C16H11N3 (P-1): theory against experiment

### Volume
| source | value | notes |
|---|---|---|
| HSE06+D3 | 9.797 Å³/atom | calculated |
| rVV10 | 9.498 Å³/atom | calculated |
| r²SCAN+D3(BJ) | 9.502 Å³/atom | calculated |
| r²SCAN+rVV10 | 9.44 Å³/atom | calculated |
| experiment | 9.89 Å³/atom | 293 K, diffraction |